Calculations on Rh2AuGe (P4/mmm, No. 123) with PBEsol yield an average volume per atom of 15 Å^3/atom.
Calculations on NbPt2 (Fd-3m, No. 227) with r2SCAN yield an average volume per atom of 17 Å^3/atom. As measured, NbPt2 (Immm) has a volume of 15.60 Å³/atom (diffraction).